Simulation summary

Within revTPSS, K$_2$Mn(SO$_4$)$_2$·2H$_2$O (P$\bar{1}$, triclinic) is found to have a volume of 12.3 Å³ per atom. In experiments on it, the volume is 11.94 Å³/atom (diffraction).
chalcopyrite AgGaSe$_2$ (I$\bar{4}$2d, tetragonal) was studied in rev-vdW-DF2, where its volume equals 25.2 Å³ per atom. Experiment gives AgGaSe2 (I-42d) a volume of 24.42 Å³/atom (diffraction).
Within revPBE+D3, EuZn$_2$P$_2$ (P$\bar{3}$m1, trigonal) is found to have a volume of 18.5 Å³ per atom.
Ti$_2$GeC MAX phase was studied in r²SCAN, where its volume equals 13.3 Å³ per atom.
ThSi2-type BaGe$_2$ was studied in optB88-vdW, where its volume equals 28.4 Å³ per atom. In the lab, it shows a volume of 27.76 Å³/atom (diffraction).
Within r2SCAN+D4, bixbyite In$_2$O$_3$ (Ia$\bar{3}$, cubic) is found to have a volume of 13.0 Å³ per atom. Measurements on it find a volume of 12.94 Å³/atom (diffraction).
NiWO4 (P2/c) was studied in MS2, where its volume equals 10.6 Å³ per atom. When NiWO4 (P2/c) is measured, the volume is 10.65 Å³/atom (diffraction).
Within r²SCAN, MgCu$_2$ Laves phase is found to have a volume of 14.0 Å³ per atom. Experiment gives it a volume of 14.42 Å³/atom (diffraction).
BiSeI (Pnma) was studied in revPBE (remark: it relaxed far from the starting structure), where its volume equals 57.2 Å³ per atom. As measured, it has a volume of 32.34 Å³/atom (293 K, diffraction).
Within PET-OMat (a learned potential that was trained on PBE), at its own relaxed structure and not DFT's, cubic Laves phase LuAl$_2$ (Fd$\bar{3}$m, cubic) is found to have a volume of 19.4 Å³ per atom.
triclinic CuWO$_4$ was studied in GGA-PBE, where its volume equals 12.0 Å³ per atom. Experimentally, it has a volume of 11.10 Å³/atom (diffraction).
C15 HoPt$_2$ was studied in GGA-PBEsol, where its volume equals 18.1 Å³ per atom. When it is measured, the volume is 18.19 Å³/atom (diffraction).
Within AM05, Fe$_2$(SeO$_3$)$_3$ (P6$_3$/m, hexagonal) is found to have a volume of 14.8 Å³ per atom. In experiments on Fe2(SeO3)3 (P63/m), the volume is 14.04 Å³/atom (293 K, diffraction).
Within r2SCAN-L, Bi$_6$Cu$_3$S$_{10}$I (Pnma, orthorhombic) is found to have a volume of 24.3 Å³ per atom. Experimentally, it has a volume of 23.98 Å³/atom (296 K, diffraction).
Within optB88-vdW, B2 CoAl is found to have a volume of 11.5 Å³ per atom.
SrBi$_2$O$_6$ (P$\bar{3}$1m, trigonal) was studied in DFT-LDA, where its volume equals 15.4 Å³ per atom. In experiments on SrBi2O6 (P-31m), the volume is 15.77 Å³/atom (diffraction).
wurtzite ZnS (P6$_3$mc, hexagonal) was studied in OFR2, where its volume equals 19.3 Å³ per atom. In experiments on it, the volume is 19.81 Å³/atom (diffraction).
ZnTa$_2$O$_6$ (P4$_2$/mnm, tetragonal) was studied in HSE, where its volume equals 11.5 Å³ per atom. In the lab, ZnTa2O6 (Pbcn) shows a volume of 11.32 Å³/atom (diffraction).
Within PBE0, K3Mo10O30 (C2/m) is found to have a volume of 14.5 Å³ per atom. As measured, it has a volume of 14.08 Å³/atom (diffraction).
L12 CrPt$_3$ (Pm$\bar{3}$m, cubic) was studied in r²SCAN, where its volume equals 14.8 Å³ per atom. Experimentally, it has a volume of 14.52 Å³/atom (diffraction).
monoclinic W$_{18}$O$_{49}$ was studied in PBE+U, where its volume equals 13.8 Å³ per atom. As measured, W18O49 (P2/m) has a volume of 13.13 Å³/atom (diffraction).
Within GGA-PBE, KGaSnSe$_4$ (I222, orthorhombic) is found to have a volume of 33.9 Å³ per atom.
Within MS2, BaTiSi3O9 (P-6c2) is found to have a volume of 13.4 Å³ per atom. In experiments on it, the volume is 13.31 Å³/atom (diffraction).
corundum-type V2O3 (R-3c) was studied in PET-OMATPES (a learned potential that was trained on r2SCAN), at its own relaxed structure and not DFT's, where its volume equals 10.0 Å³ per atom. In experiments on it, the volume is 9.86 Å³/atom (diffraction).
anglesite (PbSO$_4$) (Pnma, orthorhombic) was studied in HSEsol, where its volume equals 13.1 Å³ per atom.
BeAlSiO4(OH) (P21/c) was studied in vdW-DF2, where its volume equals 9.2 Å³ per atom. In experiments on it, the volume is 8.67 Å³/atom (diffraction).
Within HSE06+D3, Cu3PS4 (Pmn21) is found to have a volume of 16.8 Å³ per atom. Experimentally, Cu3PS4 (Pmn21) has a volume of 17.52 Å³/atom (diffraction).
fcc PdH was studied in LAK, where its volume equals 9.2 Å³ per atom. In experiments on it, the volume is 8.12 Å³/atom (diffraction).
Eu3Fe5O12 (Ia-3d) was studied in r2SCAN+rVV10, where its volume equals 12.0 Å³ per atom. In experiments on it, the volume is 12.20 Å³/atom (diffraction).
Within DFT-LDA, cubic Laves phase YRh$_2$ is found to have a volume of 16.8 Å³ per atom. As measured, it has a volume of 17.56 Å³/atom (diffraction).
Within rev-vdW-DF2, α-AlO(OH) is found to have a volume of 7.5 Å³ per atom. In experiments on AlO(OH) (Pnma), the volume is 7.38 Å³/atom (diffraction).
matlockite-type BiOCl was studied in optB88-vdW, where its volume equals 19.1 Å³ per atom. In experiments on it, the volume is 18.49 Å³/atom (293 K, diffraction).